* Hf$_{8}$C$_{3}$N$_{2}$ (No. 12): r²SCAN formation energy -1.1 eV per atom
* La$_{4}$Bi$_{3}$Te (No. 139): r²SCAN+rVV10 net magnetic moment 0.0 μB per atom
* CuNbO3 (C2/m), (111) surface: r²SCAN+U (remark: perhaps lowered by a distortion) surface energy 0.6 J/m²
* RbZnSn$_{3}$ (No. 63): r²SCAN+rVV10 net magnetic moment 0.0 μB per atom
* ZnMnGa4S8 (P-4): r²SCAN+rVV10 largest atomic moment 4.15 μB, magnetisation 0.00 T, lead of parallel spins over the best other order -8 meV per magnetic atom
* ZnAl$_{2}$O$_{4}$ spinel (No. 227): r²SCAN volume 9 Å³ per atom [experiment: volume = 9.44 Å³/atom (diffraction)]
* Ac$_{4}$N$_{3}$ (No. 166), (0001) slab: r²SCAN surface energy 0.6 J/m²
* Cu$_{3}$Mg$_{2}$O$_{5}$ (No. 65): r²SCAN+U with independent particles and r²SCAN+U's gap, where absorption reaches 1 per μm (remark: by direct transitions alone, 0.46 eV above the indirect gap) photon energy at which absorption reaches 1 per μm 1.74 eV
* rhombohedral Sb$_{2}$Te$_{3}$ (No. 166), temperature: 300: HSE06+D3 lattice thermal conductivity along c at 300 K by the Boltzmann equation in HSE06 1.33 W/(m K) [experiment: thermal conductivity = 1 W/(m K) (along c, bulk, approximate)]
* LaRh$_{6}$SiAs$_{3}$ (No. 187): r²SCAN formation energy -0.9 eV per atom
* zinc-blende GeC: r²SCAN computed band gap 1.9 eV
* MnTi$_{3}$Se$_{6}$ (No. 148), (2$\bar{1}$$\bar{1}$6) slab: r²SCAN work function 4.8 eV
* Sc2AlSi2 (P4/mbm), (211) surface: r²SCAN+rVV10 surface energy 1.6 J/m²
* YCrO$_{3}$ (No. 62): Boltzmann equation in r²SCAN share of the lattice thermal conductivity that is tunnelling between modes at 300 K by the Boltzmann equation in r2SCAN 3.92 %, mean width of the phonons, as a share of their frequency, at 300 K by the Boltzmann equation in r2SCAN 1.39 %
* SrSiN$_{2}$ (No. 14), (100) slab: r²SCAN+rVV10 surface energy 0.8 J/m²
* Zr$_{8}$O$_{2}$N$_{3}$ (No. 12): r²SCAN spread of the superconducting gap over the Fermi surface in r2SCAN 33 %, coherence length without defects in r2SCAN 84 nm, London penetration depth without defects in r2SCAN 90 nm, product of λ and the phonons' mean square energy in r2SCAN 603 meV², logarithmic mean energy of the phonons that couple in r2SCAN 25.8 meV, depairing current density without defects 14.8 MA/cm²
* thiospinel NiRh$_{2}$S$_{4}$: r²SCAN, from the Fermi surface mean plasma frequency 2.12 eV
* Zr$_{2}$Te$_{3}$ (No. 163), (0001) slab: r²SCAN surface energy 0.6 J/m²
* Zr3Ru (P4/mmm): r²SCAN bulk modulus 123 GPa
* Cu2ZnGeSe4 (I-4), temperature: 300: Boltzmann equation in r²SCAN mean lattice thermal conductivity in r2SCAN at 300 K 6.39 W/(m K), lattice thermal conductivity in its worst direction at 300 K by the Boltzmann equation in r2SCAN 6.36 W/(m K), ratio of the best direction's lattice thermal conductivity to the worst's at 300 K by the Boltzmann equation in r2SCAN 1.01, mean width of the phonons, as a share of their frequency, at 300 K by the Boltzmann equation in r2SCAN 2.22 %, share of the lattice thermal conductivity that is tunnelling between modes at 300 K by the Boltzmann equation in r2SCAN 2.00 % [experiment: Cu2ZnGeSe4 (phase not stated): thermal conductivity = 3.21 W/(m K) (300 K)]
* ilmenite-type MgGeO$_{3}$ (No. 148), (11$\bar{2}$6) slab: r²SCAN+rVV10 surface energy 1.6 J/m²
* PdPtSi$_{2}$ (No. 11): Eliashberg theory (on r²SCAN's linear response, with PBEsol's spin-orbit correction) Sommerfeld coefficient γ in r2SCAN, with any correction for spin-orbit coupling 3.18 mJ/(mol K²), superconducting temperature by anisotropic Eliashberg theory in r2SCAN, with any correction for spin-orbit coupling 0.2 K, electron-phonon coupling λ 0.37, superconducting temperature by isotropic Eliashberg theory 0.1 K, London penetration depth without defects in r2SCAN, with any correction for spin-orbit coupling 47 nm, coherence length without defects 5101 nm
* TiTeS (No. 156), (0001) slab: r²SCAN+rVV10 surface energy 0.2 J/m²
* Tl$_{3}$AsO$_{4}$ (No. 173): r²SCAN formation energy -1.2 eV per atom